hexagonal RuSi (space group P63/mmc, #194)
functional: DFT (r2SCAN)
D(E) averaged from about 0.2 eV below to about 0.2 eV above EF: 0.491 states/eV per atom
total energy with respect to the CsCl structure type: 239.8 meV atom⁻¹

rhombohedral B2AsSb (space group R3m, #160)
functional: DFT-PBEsol
calculated minimum vertical band gap: 1.382 eV

cubic MgO (space group Fm-3m, #225)
functional: PBE0@PBE
calculated energy band gap: 7.20 eV
experimental value: band gap 7.77 eV (rocksalt, 300 K)

antifluorite Na2Se (space group Fm-3m)
functional: PET-OMAD-S (machine-learned potential)
compression modulus: 23 GPa

monoclinic FeSeS (space group P2/m, #10), m/n superlattice, m = 1, n = 1
functional: DFT-PBE
reciprocal of the direction-averaged inverse hole effective mass: 0.791 m₀

tetragonal TaGeSi (space group I4mm, #107)
functional: DFT-PBEsol
mass density: 10.30 g/cc
mean NN distance: 2.707 angstrom
a-axis lattice constant: 3.308 angstrom
c lattice constant: 8.295 angstrom
mean Ta-site bond distance (CN = 10): 2.726 angstrom

trigonal SrMg2N2 (space group P-3m1, #164), +1.6% equibiaxial strain in (0001)
functional: DFT-PBEsol
electron band mass: 0.19 m₀

wurtzite AlN (space group P63mc, #186), uniaxial [11-20] strain of +1.5%, laterally clamped
functional: HSE06@PBE
calculated minimum vertical band gap: 5.339 eV
experimental value: unstrained AlN (2H, P63mc): band gap 6.2 eV (300 K)

2H-SiC (space group P63mc)
functional: DFT-PBEsol
lowest zone-center optical phonon frequency (negative if imaginary): 252.1 cm-1
lattice thermal conductivity at 300 K, averaged over x, y and z: 491.2 W/m·K
κL (⊥ c, 300 K): 514.4 W/m·K
κph ∥ c at 300 K: 444.9 W/m·K
κl,avg (300 K, no isotope scattering): 556.3 W/m·K
experimental value: SiC (6H, P63mc): thermal conductivity 4.9 W/(cm K) (in the basal plane, 298 K), thermal conductivity 273 W/(m K) (single crystal, along c, 300 K, semi-insulating); SiC (phase not stated): thermal conductivity 4.9 W/(cm K) (300 K)

rhombohedral WVN (space group R3m, #160)
functional: SevenNet-l3i5 (machine-learned potential)
elastic modulus C44: 24.97 GPa
Hill-averaged Poisson ratio: 0.428
longitudinal wave velocity of the polycrystalline aggregate: 5.095 km/s
polycrystalline transverse sound velocity: 1.804 km/s
elastic Debye temperature θD: 270.8 K

tetragonal MoP (space group I41md, #109)
functional: PET-OMAD-S (machine-learned potential)
compression modulus: 220 GPa
experimental value: MoP (WC-type hexagonal, P-6m2): bulk modulus 213 GPa (powder, 300 K, high-pressure synchrotron XRD)

MgZnO2 (space group P3m1)
functional: revPBE
heat of formation: -1.96 eV per atom

Ga2PAs (space group P3m1)
functional: DFT-PBEsol
elastic Debye temperature θD: 374.3 K

cubic AlAs, uniaxially strained by -0.5% along [111]
functional: PET-OMat-S (machine-learned potential)
strain energy per atom: 0.215 meV atom⁻¹
uniaxial stress (+ tensile, − compressive): -0.599 GPa

L12 Pt3Sc (space group Pm-3m, #221)
functional: DFT-PBEsol
atomic volume: 15.4 Å³ per atom
experimental value: volume 15.45 Å³/atom (diffraction)

cubic MgCNi3 (space group Pm-3m, #221), -3.6% equibiaxial strain in (001)
functional: PET-OMat-S (machine-learned potential)
strain energy per atom: 36.43 meV atom⁻¹
half-trace of the in-plane stress tensor (compression negative): -15.80 GPa